[r2SCAN] AlIr2O6 (Pnnm): density = 9.26 g/cm3, decomposition energy (negative if stable) = 35 meV/atom, crystal binding energy relative to isolated atoms = 5.42 eV/atom, N(EF) = 0.32 per eV per atom
[HSE06] orthorhombic Cu₂SiTe₃ (Cmc2₁, No. 36): formation energy = -0.2 eV/atom
[AMSET without the carriers' screening of phonons (r²SCAN's bands fitted to HSE06's, with spin-orbit coupling)] orthorhombic K₂InGaSn₄ (P2₁2₁2₁, No. 19): n-type Seebeck coefficient S (10¹⁹ cm⁻³, 900 K, AMSET) = -446 uV/K, inverse electron lifetime due to polar phonons in the impurity-free crystal at 900 K = 38.2 per ps, relative contribution of polar optical phonons to electron scattering in the pure crystal at 900 K = 72 %
[r2SCAN] monoclinic RbDyP₂O₇ (P2₁/c, No. 14): modulus of elasticity in shear = 24 GPa, Young's modulus = 59 GPa
[r2SCAN] monoclinic TlV₃O₈(100) (P2₁/m, No. 11): specific surface energy = 0.1 J m-2
[r2SCAN] tetragonal Cu₂BeGeSe₄ (I4̄2m, No. 121): computed Eg = 0.0 eV
[r2SCAN] tetragonal TiW₆Re₃ (P4/nmm, No. 129): formation energy = -0.1 eV/atom
[r2SCAN] tetragonal Ba₃GaO₅(111) (I4/mcm, No. 140): specific surface energy = 0.5 J m-2
[Boltzmann equation in PET-MAD, on a structure that the potential relaxed and DFT didn't] orthorhombic AlTaO₄ (Pbcn, No. 60), temperature: 300: relative coherence contribution to the lattice thermal conductivity at room temperature (BTE, machine-learned potential) = 6.10 %, 4-phonon scattering normalised by total scattering for heat-transporting modes at room temperature (phonon Boltzmann equation, MLFF) = 4.4 %, thermal-conductivity-weighted median phonon mean free path at room temperature from the BTE with a machine-learning interatomic potential = 39.0 nm, lattice thermal conductivity κa at room temperature (Boltzmann transport, ML potential) = 13.68 W/mK, κL along b at room temperature (BTE, MLIP) = 7.37 W/mK, phonon thermal conductivity along the c axis at room temperature from the BTE with an ML potential = 11.85 W/mK [measured: AlTaO4 (C2/m): thermal conductivity = 3.9 W/(m K) (polycrystal, 94.5% dense, 298 K, laser flash with DSC heat capacity)]
[Boltzmann equation in r²SCAN+U] tetragonal Sr₂CuTeO₆ (I4/m, No. 87), temperature: 300: average frequency-normalised phonon broadening at room temperature at the r2SCAN+U level = 4.0 %, wave-like tunneling fraction of the lattice thermal conductivity at room temperature from the Boltzmann transport equation with r2SCAN+U = 12.70 %
[r2SCAN] monoclinic AgCuF₅(101̄) (C2/c, No. 15): specific surface energy = 0.4 J m-2
[r2SCAN] rhombohedral CoTi₂NbS₆ (R3̄, No. 148): bulk elastic modulus = 68 GPa
[r²SCAN+rVV10] orthorhombic BaSr₂AlP₃(001) (Cmce, No. 64): specific surface energy = 0.5 J m-2
[Boltzmann equation in PET-MAD, on a structure that the potential relaxed and DFT didn't] monoclinic Cs₂CuCdGaS₄ (Cc, No. 9), temperature: 300: relative coherence contribution to the lattice thermal conductivity at room temperature (BTE, machine-learned potential) = 38.77 %, 4-phonon scattering normalised by total scattering for heat-transporting modes at room temperature (phonon Boltzmann equation, MLFF) = 13.8 %, thermal-conductivity-weighted median phonon mean free path at room temperature from the BTE with a machine-learning interatomic potential = 6.8 nm, lattice thermal conductivity κa at room temperature (Boltzmann transport, ML potential) = 0.34 W/mK, κL along b at room temperature (BTE, MLIP) = 0.44 W/mK, phonon thermal conductivity along the c axis at room temperature from the BTE with an ML potential = 0.44 W/mK
[r2SCAN] rhombohedral Gd₂Mn₂Ni₆Cu₉ (R3̄m, No. 166): net magnetic moment μ = 0.0 Bohr magnetons per atom
[r²SCAN+rVV10] tetragonal AgAl₂SbTe₂ (I4̄m2, No. 119): net magnetic moment μ = 0.0 Bohr magnetons per atom